DFT results

Al10As4PSb5 (space group P1) by r2SCAN meta-GGA (remark: doubtful: it includes the strain energy of another functional's geometry) => ΔH_mix relative to Al5P3As2 (Imm2) and Al5Sb3As2 (Imm2) 12.64 meV atom⁻¹
CNTi2 (space group R-3m), (11-20) surface plane, 9.1 Å thick film by vdW-DF (remark: doubtful: it includes the strain energy of another functional's geometry) => γ_surf 3.19 J m⁻²
GeIn2Te4 (space group R-3m) by r2SCAN+rVV10 => electronic DOS in a window of about ±0.2 eV centered on the Fermi energy 0.188 states/eV per atom
Mg2O3Zn (space group Immm), neutral vacant Zn site, +1.5% biaxial strain in the (001) plane (cubic {110}), 30-atom supercell by HSE06 hybrid DFT => theoretical widest band gap in the vicinity of the Fermi level 4.293 eV, theoretical HOMO-LUMO gap 0.317 eV, net spin magnetisation per cell 2 μ_B, largest on-site spin moment 0.294 μ_B
O5V2 (space group Pnma), neutral vacant O site (site 1 of 4), O-rich case, periodic cell with 28 atoms by DFT (PBE) => ΔE_f 2.11 eV
bcc W by LAK => atomic volume 16.2 Å³ per atom [measured: volume = 15.85 Å³/atom (diffraction)]
zinc-blende GeSi, (110) surface plane, 9.8 Å thick hydrogen-passivated film by HSE06@PBE => VBM depth below vacuum 4.83 eV
Pb2SnSeTe2 (space group Imm2), (100) surface, 4.4 Å film by r2SCAN meta-GGA => electron affinity (EA) 3.48 eV
wurtzite AlP (space group P63mc), (10-10) surface, 6.7 Å film by r2SCAN+rVV10 => theoretical E_gap 2.15 eV [measured: bulk AlP (phase not stated): band gap = 2.5 eV (rounded value)]
Ge (space group P-3m1), neutral Ge interstitial, 36-atom cell, from the pure elements by DFT (PBEsol) (remark: doubtful) => ΔE_f 2.41 eV
CN2Ta3 (space group Amm2) by DFT (PBEsol) => electronic DOS in a window of about ±0.4 eV centered on the Fermi energy 0.228 states/eV per atom
β-BaFe2S4, neutral Ba interstitial, supercell size: 28 atoms by DFT (PBE) => theoretical widest band gap in the vicinity of the Fermi level 0.497 eV, theoretical HOMO-LUMO gap 0.000 eV
GeSeSn2Te2 (space group P3m1), (11-20) surface plane, 6.4 Å thick film by revPBE (remark: doubtful: it includes the strain energy of another functional's geometry) => γ_surf 0.21 J m⁻²
GeSb4Se8Sn, 2D sheet by DFT (PBEsol) => electron affinity (EA) 4.88 eV
SbSn (space group I-4m2), (100) surface plane, 5.9 Å thick film by DFT (PBEsol) => γ_surf 0.32 J m⁻²
Ge3Pt2 (space group Pnma) by DFT (PBE) (remark: doubtful: it includes the strain energy of another functional's geometry) => heat of formation -0.40 eV/atom